Calculations on SiO2 [P6222] (+3% uniaxial strain along [0001]) with non-SCC DFTB (tight binding) yield a volume of 13.1 Å^3/atom. Measurements on unstrained SiO2 (P6222) find a volume of 13.23 Å³/atom (diffraction).